Simulation summary

crystal	symmetry	case	theory	remark	result	measured
bcc W	-	-	r2SCAN meta-GGA	-	density of electronic states g(E) within roughly 0.4 eV on either side of the Fermi level 0.423 states/eV per atom; direction-averaged Drude plasma frequency 7.603 eV; ρ × λ (directional average) 8.780 10⁻¹⁶ Ω m²	plasma energy = 6.4 eV; W (Im-3m): product of resistivity and mean free path = 10.1 10⁻¹⁶ Ω m² (film, by Fuchs' model, Fuchs-Sondheimer fit of resistivity against thickness)
HfZr<sub>2</sub>N<sub>3</sub>	Cm	neutral vacancy on the nitrogen sublattice (VN) (site 1 of 6), 36-atom supercell	r²SCAN+D3(BJ)-ATM	-	density of electronic states g(E) within roughly 0.4 eV on either side of the Fermi level 0.275 states/eV per atom	-
Hf<sub>2</sub>S	P6<sub>3</sub>/mmc	chlorine-for-sulfur substitution (ClS), 1/8 substitution	DFT (PBE)	doubtful	density of electronic states g(E) within roughly 0.4 eV on either side of the Fermi level 0.504 states/eV per atom	-
HfPtSe<sub>3</sub>Te	Pm	-	PBE+D3(BJ)	-	density of electronic states g(E) within roughly 0.4 eV on either side of the Fermi level 0.195 states/eV per atom	-
ZrTiSe4	P2/m	Bi substituting for Se (next to 2 Ti and 1 Zr), under -1.5% of biaxial strain in the (100) plane, 12.5% Bi	DFT-LDA	-	density of electronic states g(E) within roughly 0.4 eV on either side of the Fermi level 0.435 states/eV per atom	-
ZrTi<sub>2</sub>N<sub>3</sub>	P-3m1	-	DFT (PBEsol)	-	density of electronic states g(E) within roughly 0.4 eV on either side of the Fermi level 0.369 states/eV per atom	-
BaSrNb2O6	P4/mmm	-	DFT (PBEsol)	-	density of electronic states g(E) within roughly 0.4 eV on either side of the Fermi level 0.246 states/eV per atom	-
hcp Mg	P6<sub>3</sub>/mmc	-	r2SCAN meta-GGA	-	density of electronic states g(E) within roughly 0.4 eV on either side of the Fermi level 0.354 states/eV per atom	-
Hf5ZrN6	C2/m	Se substituting for N (next to 5 Hf and 1 Zr), 16.7% Se	r2SCAN meta-GGA	-	density of electronic states g(E) within roughly 0.4 eV on either side of the Fermi level 0.321 states/eV per atom	-
TaGe<sub>2</sub>	P3<sub>2</sub>12	-	rev-vdW-DF2	-	density of electronic states g(E) within roughly 0.4 eV on either side of the Fermi level 0.319 states/eV per atom	-
RuB<sub>2</sub>	Pmmn	iron-for-ruthenium substitution (FeRu), 1/8 substitution	r2SCAN meta-GGA	-	density of electronic states g(E) within roughly 0.4 eV on either side of the Fermi level 0.253 states/eV per atom	-
Ca<sub>2</sub>N	R-3m	-	TPSS	-	density of electronic states g(E) within roughly 0.4 eV on either side of the Fermi level 0.306 states/eV per atom	-
ZrSnSe4	P2/m	Ga substituting for Sn, under -3% of biaxial strain in the (100) plane ({0001} on the underlying hexagonal axes), 1 in 4	PBE+D3(BJ)	doubtful	density of electronic states g(E) within roughly 0.4 eV on either side of the Fermi level 0.284 states/eV per atom	-
CoNiPd2Si8	Pmmm	-	LAK	-	density of electronic states g(E) within roughly 0.4 eV on either side of the Fermi level 0.224 states/eV per atom	-
SbGaSe<sub>2</sub>Te	Cm	-	r²SCAN+rVV10	-	density of electronic states g(E) within roughly 0.4 eV on either side of the Fermi level 0.264 states/eV per atom	-
SnSiGe2	R3m	B substituting for Si, 1 in 7	DFT (PBE)	-	density of electronic states g(E) within roughly 0.4 eV on either side of the Fermi level 0.123 states/eV per atom	-